Compound; Symmetry; expt.; Theory; Calculated band gap [eV]
CaCO3; #5; -; r2SCAN0; 8.16
LiCuBeS2; #43; -; r2SCANh; 2.93
rock-salt PbTe; #225; band gap = 0.29 eV (powder, diffuse reflectance); r2SCAN+rVV10; 1.01
Na2CaCdSb2; #26; -; DFT-r2SCAN; 0.82